Computed values

GGA-PBEsol gives LaZnSn (space group Ima2) (+1.6% uniaxial strain along [010]) a DOS within ~0.2 eV of E_F of 0.569 states/eV per atom.

GGA-PBE gives L12 Pt3Ti (space group #221) (remark: doubtful) a DOS within ~0.2 eV of E_F of 0.371 states/eV per atom.

GGA-PBEsol gives Zr2FeBiTe2 (space group P-4m2) a DOS within ~0.2 eV of E_F of 0.826 states/eV per atom, a spin polarization P close to the Fermi level of -17.25 % and a maximum local spin moment of 2.432 μ_B.

GGA-PBEsol predicts that AlZr2C MAX phase (space group #194) (+1% uniaxial strain along [0001], other dimensions held) has a DOS within ~0.2 eV of E_F of 0.336 states/eV per atom, an energy relative to the unstrained structure of 1.136 meV/atom and an axial stress under uniaxial loading (tensile positive) of 2.287 GPa.

LAK predicts that γ-molybdenum monocarbide (space group #187) (on the lattice of MoN) has a DOS within ~0.2 eV of E_F of 0.173 states/eV per atom and an avg. Fermi velocity v_F of 6.062 10⁵ m/s.

DFT-LDA predicts that SiSn (space group #119) has a DOS within ~0.2 eV of E_F of 0.388 states/eV per atom and an avg. Fermi velocity v_F of 12.68 10⁵ m/s.

GGA-PBE gives CoAg (space group P-6m2) (-3.6% uniaxial strain along [1-100], other dimensions held) a DOS within ~0.2 eV of E_F of 1.027 states/eV per atom, an avg. Fermi velocity v_F of 3.218 10⁵ m/s, a spin polarization P close to the Fermi level of -72.22 % and a maximum local spin moment of 1.764 μ_B.

GGA-PBE gives PtNi (space group #44) a DOS within ~0.2 eV of E_F of 1.520 states/eV per atom, a spin polarization P close to the Fermi level of -47.59 % and a maximum local spin moment of 0.807 μ_B. As measured, Ni0.5Pt0.5 (alloy, Fm-3m) has an ordered moment of 0.28 μB (for Ni, magnetic diffuse neutron scattering).

DFT-LDA gives Ni3PtGe2Si2 (space group #6) (+2% uniaxial strain along [001]) a DOS within ~0.2 eV of E_F of 0.315 states/eV per atom, an energy relative to the unstrained structure of 2.124 meV/atom and an axial stress under uniaxial loading (tensile positive) of 2.663 GPa.

GGA-PBEsol predicts that Pt (space group Fm-3m) has a DOS within ~0.2 eV of E_F of 1.756 states/eV per atom, an avg. Fermi velocity v_F of 4.396 10⁵ m/s, an isotropic shear modulus μ (Hill approximation) of 66.42 GPa, an E_Hill of 185.2 GPa, a stiffness matrix element C11 of 363.8 GPa and a stiffness matrix element C12 of 257.2 GPa. Measurements on it find a shear modulus of 63 GPa, a Young's modulus of 166 GPa (fcc), a C11 of 346.7 GPa (cubic, single crystal) and a C12 of 250.7 GPa (cubic, single crystal).

PBE+D3(BJ) gives WNbS3Se (space group #156) (-2.4% biaxial strain in the (0001) plane) (remark: doubtful: the average over energy may be far from the value at the Fermi level itself, and can even change the other way) a DOS within ~0.2 eV of E_F of 0.433 states/eV per atom.

optB88-vdW gives tetragonal Ba-122 (+0.8% uniaxial strain along [001]) a DOS within ~0.2 eV of E_F of 0.629 states/eV per atom.

r2SCAN+rVV10 gives NaAg4Bi2 (space group R-3m) a DOS within ~0.2 eV of E_F of 0.278 states/eV per atom.

DFT-LDA predicts that Co2Fe3Pt3 (space group #115) has a DOS within ~0.2 eV of E_F of 1.138 states/eV per atom, a spin polarization P close to the Fermi level of -25.14 % and a maximum local spin moment of 2.630 μ_B.

LAK gives MoHf2N3 (space group #164) (+2.4% biaxial strain in the (0001) plane, other dimensions held) a DOS within ~0.2 eV of E_F of 0.473 states/eV per atom.

PBE+D3(BJ) gives Al6ZnHg (space group #123) a DOS within ~0.2 eV of E_F of 0.368 states/eV per atom.

GGA-PBEsol predicts that titanium monosilicide (space group #65) (+1.2% biaxial strain in the (100) plane) has a DOS within ~0.2 eV of E_F of 0.573 states/eV per atom, an energy relative to the unstrained structure of 2.253 meV/atom and a mean in-plane normal stress in the tension-positive convention of 2.201 GPa.

GGA-PBE predicts that an ultrathin sheet of TaZrSe4 (+3.2% biaxial strain in its plane) has a DOS within ~0.2 eV of E_F of 0.458 states/eV per atom.

r2SCAN meta-GGA gives SnNi2Si (space group #25) (on the lattice of Ni2GeSi) a DOS within ~0.2 eV of E_F of 0.263 states/eV per atom and an avg. Fermi velocity v_F of 6.705 10⁵ m/s.

GGA-PBEsol predicts that ZrSi4Ge5 (space group #44) has a DOS within ~0.2 eV of E_F of 0.277 states/eV per atom.

GGA-PBEsol predicts that PbGe (space group #119) has a DOS within ~0.2 eV of E_F of 0.506 states/eV per atom and an avg. Fermi velocity v_F of 11.85 10⁵ m/s.

GGA-PBE predicts that PtMnTe2 (space group #44) has a DOS within ~0.2 eV of E_F of 0.545 states/eV per atom, a spin polarization P close to the Fermi level of -4.35 % and a maximum local spin moment of 3.767 μ_B.

AM05 gives ZnMn6GeC2 (space group #123) a DOS within ~0.2 eV of E_F of 0.767 states/eV per atom, a spin polarization P close to the Fermi level of -30.70 % and a maximum local spin moment of 1.753 μ_B.

GGA-PBEsol predicts that W3V2 (space group #12) (+1.2% uniaxial strain along [001]) has a DOS within ~0.2 eV of E_F of 0.612 states/eV per atom and an axial stress under uniaxial loading (tensile positive) of 2.723 GPa.

GGA-PBEsol predicts that η-Hf3N2 (space group #166) (+2% biaxial strain in the (0001) plane, other dimensions held) has a DOS within ~0.2 eV of E_F of 0.336 states/eV per atom, an energy relative to the unstrained structure of 17.22 meV/atom and a mean in-plane normal stress in the tension-positive convention of 9.681 GPa.

GGA-PBEsol gives layered lithium nickelate (space group #166) (+2.4% biaxial strain in the (0001) plane) a DOS within ~0.2 eV of E_F of 0.579 states/eV per atom, an avg. Fermi velocity v_F of 1.571 10⁵ m/s, a spin polarization P close to the Fermi level of 99.78 %, a maximum local spin moment of 0.735 μ_B, an energy relative to the unstrained structure of 9.264 meV/atom and a mean in-plane normal stress in the tension-positive convention of 7.667 GPa.

GGA-PBEsol predicts that AgLiB2C2 (space group #164) has a DOS within ~0.2 eV of E_F of 0.044 states/eV per atom.

GFN1-xTB (tight binding) predicts that SnC7 (space group #8) (remark: doubtful: it relaxed to a cell whose proportions differ from the given one's by over 8%) has a DOS within ~0.2 eV of E_F of 0.270 states/eV per atom, an isotropic shear modulus μ (Hill approximation) of 77.95 GPa, an E_Hill of 197.6 GPa, a VRH Poisson's ratio of 0.268, a longitudinal wave velocity of the polycrystalline aggregate of 7.276 km/s and a S-wave velocity of the polycrystalline material of 4.098 km/s.

optB88-vdW predicts that costibite cobalt antimony sulfide (space group #31) (-1% biaxial strain in the (100) plane) (remark: doubtful) has a DOS within ~0.2 eV of E_F of 0.151 states/eV per atom.

GGA-PBE predicts that InNiO3 (space group P4mm) (remark: not the ground state) has a DOS within ~0.2 eV of E_F of 0.348 states/eV per atom, a spin polarization P close to the Fermi level of 19.69 % and a maximum local spin moment of 0.447 μ_B.

SCAN gives TiBiO3 (space group #221) a DOS within ~0.2 eV of E_F of 0.463 states/eV per atom.

vdW-DF-C09 predicts that WHfN (space group #8) has a DOS within ~0.2 eV of E_F of 0.315 states/eV per atom.